Crystal, Symmetry, measured, Theory, Mean atomic volume [A^3/atom]
KOH, P21/c, volume 14.04 Å³/atom (diffraction), B3LYP, 15
SrGa₂S₄ (strontium gallium sulfide), Fddd, -, B3LYP, 25
cotunnite-type BaBr₂, -, volume 33.90 Å³/atom (diffraction), HSEsol, 33
Ba₂YGaTe₅ (barium yttrium gallium telluride), Cmc2₁, "volume 34.73 Å³/atom (153 K, diffraction)", HSEsol, 35